Task: estimate the r2SCAN meta-GGA result for a (010)-oriented zinc telluride surface [#59] (film thickness 19.8 Å).
Answer: EA 3.41 eV
As measured, ZnTe (F-43m) has an electron affinity of 3.53 eV.

Task: estimate the HSE06 hybrid DFT result for Y-site Na (Na_Y) in wakefieldite (yttrium orthovanadate) (1 out of 6).
Answer: theoretical largest Eg near the Fermi energy 3.401 eV, theoretical gap between the highest occupied and lowest unoccupied levels 0.349 eV, total spin moment per cell 2 μ_B and largest on-site spin moment 0.435 μ_B
Measurements on undoped YVO4 (I41/amd) find a band gap of 3.5 eV (host of activated phosphor).

Q: What does r²SCAN+rVV10 give for CuAg₄La₅ [#123]?
A: The density of states within about 0.2 eV of the Fermi energy is 0.885 states/eV per atom.

Task: estimate the DFT (PBEsol) result for RhNb₅Ta₄ [#123].
Answer: elastic stiffness constant C33 281.2 GPa, elastic stiffness constant C44 48.03 GPa, ν_VRH 0.386, vL (polycrystal) 4.647 km/s, transverse sound velocity vt of the polycrystalline aggregate 2.000 km/s and Debye characteristic temperature from elastic data 260.8 K